{"compound": "Hf4TeS", "space_group": "Amm2", "method": "r2SCAN+SOC", "near-Fermi-level density of states (DOS, window half-width ≈ 0.4 eV) [states/eV per atom]": 0.396}
{"compound": "MoNi4", "space_group": "I4/m", "method": "LDA (VWN)", "near-Fermi-level density of states (DOS, window half-width ≈ 0.4 eV) [states/eV per atom]": 1.061}
{"compound": "Mn2FeOsSi8", "space_group": "I4/mmm", "method": "optB86b-vdW+SOC", "near-Fermi-level density of states (DOS, window half-width ≈ 0.4 eV) [states/eV per atom]": 0.449}
{"compound": "NiCuZnAl", "space_group": "Cmm2", "method": "PBEsol", "near-Fermi-level density of states (DOS, window half-width ≈ 0.4 eV) [states/eV per atom]": 0.360}
{"compound": "YSn", "space_group": "P21/m", "method": "PBEsol", "near-Fermi-level density of states (DOS, window half-width ≈ 0.4 eV) [states/eV per atom]": 0.559}
{"compound": "PdGaSn", "space_group": "F-43m", "method": "HSE06", "near-Fermi-level density of states (DOS, window half-width ≈ 0.4 eV) [states/eV per atom]": 0.310, "highest Gamma-point phonon wavenumber of the calculated cell [1/cm]": 180.2}
{"compound": "Sc2C", "space_group": "Fd-3m", "system": "on the lattice of Hf2C", "method": "LDA", "near-Fermi-level density of states (DOS, window half-width ≈ 0.4 eV) [states/eV per atom]": 0.796}
{"compound": "γ′-tetracobalt nitride", "measured": "Co4N (Pm-3m): ordered moment 1.75 μB (film, for Co, 17 K, polarised neutron reflectivity at 0.5 T)", "method": "PBEsol+SOC", "near-Fermi-level density of states (DOS, window half-width ≈ 0.4 eV) [states/eV per atom]": 1.245, "maximum site-projected spin moment [μ_B]": 1.911, "maximum absolute site-resolved orbital moment m_orb [μ_B]": 0.150}
{"compound": "Hf6TeSe3", "space_group": "Amm2", "method": "LDA", "near-Fermi-level density of states (DOS, window half-width ≈ 0.4 eV) [states/eV per atom]": 0.449}
{"compound": "Ta6CN5", "space_group": "P-31m", "method": "HSE06", "near-Fermi-level density of states (DOS, window half-width ≈ 0.4 eV) [states/eV per atom]": 0.214}
{"compound": "TaPd3Si2", "space_group": "P4/mmm", "method": "HISS", "near-Fermi-level density of states (DOS, window half-width ≈ 0.4 eV) [states/eV per atom]": 0.447}
{"compound": "SnSi4Ge2C3", "space_group": "Cm", "method": "vdW-DF3-opt1", "near-Fermi-level density of states (DOS, window half-width ≈ 0.4 eV) [states/eV per atom]": 0.091}